Benchmark for C3H9AlO9 (R-3)

Volume
- experiment: 10.16 Å³/atom (150 K, diffraction)
- calculated, r2SCAN+rVV10: 9.88 Å³/atom